Task: estimate the PBE result for LiH2OCl [Cmcm] (remark: doubtful: it includes the strain energy of another functional's geometry).
Answer: ΔE_f -1.4 eV per atom
Experimentally, it has a formation enthalpy of -712.5 kJ/mol (powder, 298.15 K, National Bureau of Standards evaluation of thermochemical measurements).

Q: What does PET-OMat-S (machine-learned potential) give for FeMnSe2 [P-3m1] (-2.4% strain applied along the [0001] axis)?
A: The V/N is 16 Å³ per atom.

Q: What does PBE give for Nb2O5 [Pmmn]?
A: The ΔE_f is -2.6 eV per atom.
In experiments on Nb2O5 (high-temperature form, P2/m), the formation enthalpy is -454 kcal/mol (298 K).

Q: What does PBEsol give for CrWN2 [P-6m2] (-1% biaxial strain in the (0001) plane) (remark: doubtful)?
A: The out-of-plane strain ε_⊥ for the (0001) orientation is 0.431 %.

Task: estimate the SevenNet-l3i5 (machine-learned potential) result for ZrSi5Ge6 [Cm].
Answer: ΔE_f 0.1 eV per atom

Q: What does GFN1-xTB (tight binding) give for AlGaAs2 [C222] ((010)-plane biaxial strain: -1.5%)?
A: The V/N is 22 Å³ per atom.

Task: estimate the LDA result for AlBP2 [P-6m2].
Answer: V/N 20 Å³ per atom

Task: estimate the PBEsol result for SnIn2CdSb4 [Cm] ((001)-plane biaxial strain: -0.75%).
Answer: strain energy per atom 0.832 meV atom⁻¹ and mean in-plane stress σ_∥ (positive = tensile) -0.496 GPa

Q: What does PBE give for rock-salt NaCl [Fm-3m]?
A: The theoretical E_g^dir is 5.204 eV.
When it is measured, the band gap is 8.7 eV (single crystal, direct).

Task: estimate the PBEsol result for InPb4Te5 [I4/mmm] (-2% uniaxial strain along [100]).
Answer: V/N 32 Å³ per atom

Task: estimate the LDA result for AlLuLaScO6 [R3].
Answer: ΔE_f -3.8 eV per atom

Q: What does PBEsol give for VCuKN2 [P-4m2] ((001) biaxial strain, ε_∥ = -1.5%, ε_⊥ = 0)?
A: The near-Fermi-level density of states (DOS, window half-width ≈ 0.2 eV) is 0.421 states/eV per atom, the strain energy per atom is 5.279 meV atom⁻¹ and the mean in-plane stress σ_∥ (positive = tensile) is -3.936 GPa.

Q: What does PBEsol give for L10 PdFe?
A: The V/N is 13 Å³ per atom.

Q: What does mBJ give for LiNbO3-type MgTiO3 [R3c] (remark: doubtful)?
A: The electron band mass is 1.82 m_e.

Task: estimate the r2SCAN result for YGe3 [Cmcm] ((001)-plane biaxial strain: -1%).
Answer: near-Fermi-level density of states (DOS, window half-width ≈ 0.2 eV) 0.290 states/eV per atom, strain energy per atom 2.056 meV atom⁻¹ and mean in-plane stress σ_∥ (positive = tensile) -1.592 GPa

Q: What does LDA give for an atomically thin sheet of C (in-plane strain: +2.4%, biaxial)?
A: The work function is 4.8 eV.

Task: estimate the r2SCAN+rVV10 result for EuFe2PAs [I4mm] (-2.4% uniaxial strain along [100]).
Answer: total magnetic moment per atom 2.1 Bohr magnetons per atom

Q: What does PBE give for Ta3NbO10 [Pm]?
A: The minimum distance from Nb to its nearest neighbors is 1.894 Å and the longest Nb–X distance (X = first-shell neighbor) is 2.258 Å.

Q: What does WC give for As2SiTeO8 [Pm]?
A: The hole effective mass (harmonic mean over directions) is 0.716 m_e.

Task: estimate the PET-OMat-S (machine-learned potential) result for WAl5 [P6322].
Answer: V/N 15 Å³ per atom

Q: What does PBE give for rock-salt ZrC [Fm-3m]?
A: The V/N is 13 Å³ per atom.
In experiments on ZrC (Fm-3m), the volume is 12.98 Å³/atom (298 K, diffraction).

Task: estimate the r2SCAN result for NiFeGe2O6 [C2/c].
Answer: largest atomic spin magnetic moment 3.650 μB

Q: What does PBE+D3(BJ) give for Cd2PI [R3m] ((0001)-plane biaxial strain: +0.75%)?
A: The strain energy per atom is 1.124 meV atom⁻¹ and the mean in-plane stress σ_∥ (positive = tensile) is 0.731 GPa.

Task: estimate the PET-MAD-S 1.6+D3(BJ) (machine-learned potential) result for MgF2 [Imma] (starting from the C2/m structure).
Answer: V/N 18 Å³ per atom
In experiments on MgF2 (P42/mnm), the volume is 10.73 Å³/atom (diffraction).

Task: estimate the PBE+D3(BJ) result for InGa3Te4 [P3m1] (-1% uniaxial strain along [1-100]).
Answer: a 4.105 Å, c-axis lattice parameter 33.60 Å, ρ 5.616 g cm⁻³, mean nearest-neighbor separation 2.623 Å, minimum distance from In to its nearest neighbors 2.607 Å and longest In–X distance (X = first-shell neighbor) 2.812 Å

Q: What does MACE-MPA-0 (machine-learned potential) give for Al2Rh [P4/mmm] (remark: without LO-TO splitting)?
A: The top zone-centre optical mode is 341 cm⁻¹.

Q: What does r2SCAN give for MgZnGe4O10 [Amm2]?
A: The bulk modulus B_0 is 193 GPa.

Q: What does PBEsol give for Sn2Cu3V3 [P-6m2]?
A: The density of states at the Fermi level is 0.761 states/eV per atom.

Task: estimate the r2SCAN result for Al2CO [P-4m2].
Answer: theoretical electronic band gap 1.5 eV

Q: What does PBEsol give for CdSb [P63mc]?
A: The theoretical electronic band gap is 0.0 eV.
In the lab, CdSb (orthorhombic, Pbca) shows a band gap of 0.48 eV.

Task: estimate the PBE+D3(BJ) result for Cd7S3Se2Te2 [Imm2] ((010)-plane biaxial strain: +0.5%).
Answer: electron band mass 0.07 m_e

Task: estimate the PBEsol result for Mo3WHf2N6 [P3m1] ((0001)-plane biaxial strain: -1.5%).
Answer: near-Fermi-level density of states (DOS, window half-width ≈ 0.4 eV) 0.334 states/eV per atom, strain energy per atom 9.945 meV atom⁻¹ and mean in-plane stress σ_∥ (positive = tensile) -10.43 GPa